Computed values

HSE06 run on TiMo₂Se₂Te₄ (P3m1), neutral Te vacancy (site 1 of 4), supercell of 36 atoms finished: theoretical largest spacing between adjacent energy levels near the Fermi level = 0.278 eV, theoretical E_gap (HOMO-LUMO) = 0.278 eV, cell spin magnetic moment = 0.000 Bohr magnetons, maximum atom-resolved spin moment = 0.061 Bohr magnetons
M11-L run on LaTaO4 (Cmc21), Se substituting for O (site 4 of 4), 12.5% Se finished: theoretical largest spacing between adjacent energy levels near the Fermi level = 2.109 eV, theoretical E_gap (HOMO-LUMO) = 2.109 eV
PBEsol run on rhombohedral lanthanum gallate (R3̄c), Br incorporated on the O sublattice, 1 of 18 replaced finished: theoretical largest spacing between adjacent energy levels near the Fermi level = 2.719 eV, theoretical E_gap (HOMO-LUMO) = 0.000 eV; vs expt.: undoped LaGaO3 (orthorhombic perovskite, Pnma): band gap = 4.4 eV
r2SCANh run on LaCuO₃ (P2₁/c) finished: theoretical largest spacing between adjacent energy levels near the Fermi level = 2.188 eV, theoretical E_gap (HOMO-LUMO) = 2.188 eV
B3PW91 run on Cd₆S₄SeTe (P1), Zn incorporated on the Cd sublattice (next to 3 S and 1 Se), 1 of 24 replaced finished: theoretical largest spacing between adjacent energy levels near the Fermi level = 1.545 eV, theoretical E_gap (HOMO-LUMO) = 1.545 eV
LC-ωPBE run on ordered Ba₀.₅Sr₀.₅Cl₂ (R3̄m) finished: theoretical largest spacing between adjacent energy levels near the Fermi level = 11.91 eV, theoretical E_gap (HOMO-LUMO) = 11.91 eV
SCAN+rVV10 run on tungsten trioxide (P4/nmm) finished: theoretical largest spacing between adjacent energy levels near the Fermi level = 0.885 eV, theoretical E_gap (HOMO-LUMO) = 0.885 eV; vs expt.: WO3 (P21/c): band gap = 2.62 eV
rev-vdW-DF2 run on B₆P₃AsSb₂ (Cm) finished: theoretical largest spacing between adjacent energy levels near the Fermi level = 0.620 eV, theoretical E_gap (HOMO-LUMO) = 0.620 eV
HSE06 run on chalcopyrite copper indium telluride, Bi incorporated on the Te sublattice, 1 of 16 replaced (remark: doubtful: the moment doesn't fit the electron count, so bands are partly filled on this k-mesh) finished: theoretical largest spacing between adjacent energy levels near the Fermi level = 0.407 eV, theoretical E_gap (HOMO-LUMO) = 0.000 eV, cell spin magnetic moment = 0.750 Bohr magnetons, maximum atom-resolved spin moment = 0.146 Bohr magnetons; vs expt.: undoped CuInTe2 (chalcopyrite, I-42d): band gap = 0.95 eV (298 K)
PBEsol run on LN-type zinc metastannate, Te incorporated on the Sn sublattice, 1 of 8 replaced finished: theoretical largest spacing between adjacent energy levels near the Fermi level = 1.152 eV, theoretical E_gap (HOMO-LUMO) = 1.152 eV; vs expt.: undoped ZnSnO3 (R3c): band gap = 3.4 eV
HSE06 run on ordered Ga₀.₇₅Al₀.₂₅P₀.₇₅As₀.₂₅ (Pmm2), neutral Ga vacancy (site 3 of 3), supercell of 32 atoms (remark: doubtful: the moment doesn't fit the electron count, so bands are partly filled on this k-mesh) finished: theoretical largest spacing between adjacent energy levels near the Fermi level = 1.188 eV, theoretical E_gap (HOMO-LUMO) = 0.000 eV, cell spin magnetic moment = 2 Bohr magnetons, maximum atom-resolved spin moment = 0.423 Bohr magnetons
HSE06 run on Ba₃HfTi₂O₉ (P3̄m1), neutral Ba vacancy (site 2 of 2), supercell of 30 atoms (remark: doubtful: the moment doesn't fit the electron count, so bands are partly filled on this k-mesh) finished: theoretical largest spacing between adjacent energy levels near the Fermi level = 3.159 eV, theoretical E_gap (HOMO-LUMO) = 0.000 eV, cell spin magnetic moment = 1 Bohr magnetons, maximum atom-resolved spin moment = 0.265 Bohr magnetons
DD-PBE0 run on Y2H2BrI3 (P3m1), neutral Ar interstitial, 32-atom cell finished: theoretical largest spacing between adjacent energy levels near the Fermi level = 4.108 eV, theoretical E_gap (HOMO-LUMO) = 4.108 eV
DD-r2SCANH run on wolframite-type ScTaO4 (P2/c), Ce substituting for Sc, 1 in 4 finished: theoretical largest spacing between adjacent energy levels near the Fermi level = 3.234 eV, theoretical E_gap (HOMO-LUMO) = 3.135 eV, cell spin magnetic moment = 1 Bohr magnetons, maximum atom-resolved spin moment = 0.973 Bohr magnetons
BLYP run on 3R beta-CuCNS (R3m), Cd substituting for Cu, 25% Cd finished: theoretical largest spacing between adjacent energy levels near the Fermi level = 1.204 eV, theoretical E_gap (HOMO-LUMO) = 0.000 eV; vs expt.: undoped CuCNS (beta, hexagonal (rhombohedral), R3m): band gap = 3.6 eV (powder, UV-visible absorption)
TASK run on LiZrNiIn (F4̄3m), neutral Ni-on-In antisite, supercell of 32 atoms finished: theoretical largest spacing between adjacent energy levels near the Fermi level = 0.390 eV, theoretical E_gap (HOMO-LUMO) = 0.019 eV
r2SCAN+rVV10 run on Na4Ca2Ge2ICl11 (P1), close pair finished: theoretical largest spacing between adjacent energy levels near the Fermi level = 3.891 eV, theoretical E_gap (HOMO-LUMO) = 3.891 eV
vdW-DF-cx run on cubic double perovskite strontium aluminum niobate, Mo incorporated on the Al sublattice, 1 of 4 replaced finished: theoretical largest spacing between adjacent energy levels near the Fermi level = 1.633 eV, theoretical E_gap (HOMO-LUMO) = 0.000 eV
HSE06 run on MoSSe, P incorporated on the S sublattice in a sheet, 1 of 12 replaced finished: theoretical largest spacing between adjacent energy levels near the Fermi level = 1.040 eV, theoretical E_gap (HOMO-LUMO) = 0.817 eV, cell spin magnetic moment = 1 Bohr magnetons, maximum atom-resolved spin moment = 0.213 Bohr magnetons
HSE03 run on sodium tungstate (I4₁/amd), Nb incorporated on the W sublattice, 1 of 4 replaced finished: theoretical largest spacing between adjacent energy levels near the Fermi level = 5.276 eV, theoretical E_gap (HOMO-LUMO) = 0.297 eV, cell spin magnetic moment = 1 Bohr magnetons, maximum atom-resolved spin moment = 0.238 Bohr magnetons
PBEsol run on Sr4SSe3 (P2/c), Te substituting for Se (site 3 of 3), 1 in 12 finished: theoretical largest spacing between adjacent energy levels near the Fermi level = 1.993 eV, theoretical E_gap (HOMO-LUMO) = 1.993 eV
rVV10 run on BPSe₄ (P222), As incorporated on the Se sublattice (site 1 of 2), 1 of 32 replaced (remark: doubtful: the cell isn't fully relaxed) finished: theoretical largest spacing between adjacent energy levels near the Fermi level = 0.650 eV, theoretical E_gap (HOMO-LUMO) = 0.000 eV
GW (G0W0@r2SCAN) run on tetragonal BiOBr (P4/nmm) finished: theoretical largest spacing between adjacent energy levels near the Fermi level = 3.184 eV, theoretical E_gap (HOMO-LUMO) = 3.184 eV; vs expt.: band gap = 2.79 eV (tetragonal layered BiOBr, powder, UV-visible diffuse reflectance)
ωB97X run on MgInGaO₄ (Imma), neutral In vacancy, supercell of 28 atoms finished: theoretical largest spacing between adjacent energy levels near the Fermi level = 1.561 eV, theoretical E_gap (HOMO-LUMO) = 0.000 eV, cell spin magnetic moment = 3 Bohr magnetons, maximum atom-resolved spin moment = 0.753 Bohr magnetons